DFT results

At the r2SCAN+D3(BJ) level, CIF3 [Cmc21] (+0.75% biaxial strain in the (010) plane) shows a volume of 19.7 Å³/atom.

According to DFT (PBEsol), Nb₃Pt₂ [P6₃/mmc, no. 194] has a lowest optical phonon at the zone centre (negative if imaginary) of 56.03 cm⁻¹.

According to MACE-MPA-0 (machine-learned potential), AuCuSO [R3m] has a volume of 17.9 Å³/atom.

According to BEEF-vdW, Pb₂Se₆Te [P3̄1m, no. 162] has a volume of 27.8 Å³/atom.

According to PET-MAD-S 1.6 (machine-learned potential), Cs₃F₆Rh [R3̄, no. 148] has a shear modulus (Hill average) of 9.11 GPa, a Young's modulus (Hill average) of 25.14 GPa, an energy relative to the C2/m structure of -0.15 meV/atom, a Poisson's ratio (Hill average) of 0.380, a longitudinal speed of sound in a polycrystal of 3.132 km/s and a transverse speed of sound in a polycrystal of 1.376 km/s.

According to DFT (r2SCAN), AuHfZn₄ [P6/mmm, no. 191] (-1.6% uniaxial strain along [0001]) has a mean transverse strain of 0.420 %.

Experimentally, unstrained CaAuBi (F-43m) has a volume of 26.80 Å³/atom (diffraction). According to DFT (PBEsol), CaAuBi [P63mc] (+1.5% biaxial strain in the (0001) plane) has a volume of 25.9 Å³/atom.

At the DFT (PBEsol) level, CaN₂O₈Zr [P3̄, no. 147] shows an elastic constant C33 of 112.2 GPa, an elastic constant C44 of 36.46 GPa and a longitudinal speed of sound in a polycrystal of 5.163 km/s.

When unstrained S3Sc2 (Fddd) is measured, the band gap is 2.53 eV (powder, diffuse reflection spectroscopy). At the hybrid DFT (HSE06) level, S₃Sc₂ [Fddd, no. 70] (+1.6% uniaxial strain along [001], other dimensions held) shows a computed smallest direct gap of 2.053 eV, a hole mass (harmonic mean over directions) of 0.529 m_e, an energy relative to the unstrained cell of 2.111 meV/atom and a uniaxial stress, positive in tension of 1.951 GPa.

According to PET-OMat-S (machine-learned potential), Zr4VGe3 [I4/mcm] has a lowest optical phonon at the zone centre (negative if imaginary) of 80.52 cm⁻¹.

At the DFT (PBEsol) level, CuGe₂La₂Ni [P6̄m2, no. 187] (+2% biaxial strain in the (0001) plane) shows a density of states within about 0.2 eV of the Fermi level of 0.906 states/eV per atom and a mean in-plane stress, positive in tension of 2.594 GPa.

According to WC, SnPtO4 [P2/m] has a volume of 11.6 Å³/atom.

At the LAK level, GeLaN₂O₂Y [P3m1, no. 156] shows an electron effective mass of 0.64 m_e.

At the SCAN level, Ni₃Pb₄ [R3̄m, no. 166] shows a density of states within about 0.2 eV of the Fermi level of 0.504 states/eV per atom.

According to DFT (PBEsol), BiCu₂LaO₄ [P3̄m1, no. 164] has a lowest optical phonon at the zone centre (negative if imaginary) of 19.06 cm⁻¹.

At the hybrid DFT (HSE06) level, As₂Cr [Pnn2, no. 34] (at 2.5 GPa) shows a magnetic moment of 0.00 μB/atom.

According to DFT (r2SCAN), Gd2Cu2In [P4/mbm] has a lowest optical phonon at the zone centre (negative if imaginary) of 70.86 cm⁻¹.

At the DFT (r2SCAN) level, F₂GaO₈P₂Sr₂ [P2₁/c, no. 14] shows a shortest distance from Ga to its first shell of neighbours of 1.875 Å and a longest distance from Ga to its first shell of neighbours of 1.968 Å.

According to HSE06+D3, CClP [I4mm, no. 107] (at 1.5 GPa) has an electron effective mass of 0.84 m_e.

According to r2SCAN+rVV10, Al₆Pt₅ [Immm, no. 71] has a density of states within about 0.4 eV of the Fermi level of 0.294 states/eV per atom.

At the DFT (r2SCAN) level, CaNiO [P4₂/mmc, no. 131] shows a shear modulus (Hill average) of 53.17 GPa, a Young's modulus (Hill average) of 136.6 GPa, an elastic constant C11 of 285.5 GPa, an elastic constant C12 of 58.67 GPa, an elastic constant C13 of 45.35 GPa and an elastic constant C33 of 137.9 GPa.

According to r2SCAN+rVV10, PtSSe [P3m1, no. 156] has a volume of 20.0 Å³/atom.

At the DFT (PBEsol) level, AgF₄Pd [C2/m, no. 12] shows a volume of 14.4 Å³/atom.

According to HSE06+D3(BJ), C₁₄N₂H₆SeS [P1, no. 1] has a computed smallest direct gap of 2.309 eV.

According to PET-OMat-S (machine-learned potential), Co₇CuMoTa₃ [P3m1, no. 156] (remark: without LO-TO splitting) has a highest zone-center phonon of 364 cm-1.

At the hybrid DFT (HSE06) level, O₈SSeTe₂ [Cm, no. 8] (-1.6% uniaxial strain along [100]) shows a longest distance from O to its first shell of neighbours of 2.033 Å and a mean transverse strain of 0.094 %.

According to hybrid DFT (HSE06), wolframite-type InO₄V (-1% biaxial strain in the (100) plane) has a computed smallest direct gap of 3.097 eV.

According to DFT (PBEsol), CuNi₃Pt₄ [P4/mmm, no. 123] (+3% uniaxial strain along [001], other dimensions held) has a magnetic moment of 0.41 μB/atom.

At the SCAN level, Br₆HfSn [C2/m, no. 12] (remark: doubtful) shows an electron effective mass of 0.65 m_e.

According to PBEsol+DMFT, PtS₈Sn₂V [P2/m, no. 10] has a largest lasting moment of a d shell in the paramagnet of 1.023 μB, a largest instantaneous moment of a d shell of 1.934 μB and a mass enhancement of the quasiparticles of 2.094.

At the DFT (r2SCAN) level, Cu₄NiSn [C2, no. 5] (on the lattice of Cu4AuSn) shows a computed band gap of 0.00 eV.

At the hybrid DFT (HSE06) level, AlIn₂PdRh₂Zr₃ [Amm2, no. 38] (+2% biaxial strain in the (001) plane) shows a volume of 18.8 Å³/atom.